DFT results

## vacancy-ordered double perovskite Rb2PdBr6 (Fm-3m)
PET-OMat-S (machine-learned potential) results
cell volume per atom: 34.0 Å³/atom
expt.: volume = 27.94 Å³/atom (diffraction)

## TaTiNbN$_3$ (I4mm, tetragonal)
MACE-MPA-0 (machine-learned potential) results
cell volume per atom: 10.5 Å³/atom

## LaAl$_2$Ge$_2$ (P-3m1, trigonal)
GGA-PBE results
cell volume per atom: 23.1 Å³/atom
expt.: volume = 22.43 Å³/atom (diffraction)

## hcp Cd (P6$_3$/mmc, hexagonal)
PET-OMAD-S (machine-learned potential) results
cell volume per atom: 21.0 Å³/atom
expt.: volume = 21.59 Å³/atom (diffraction)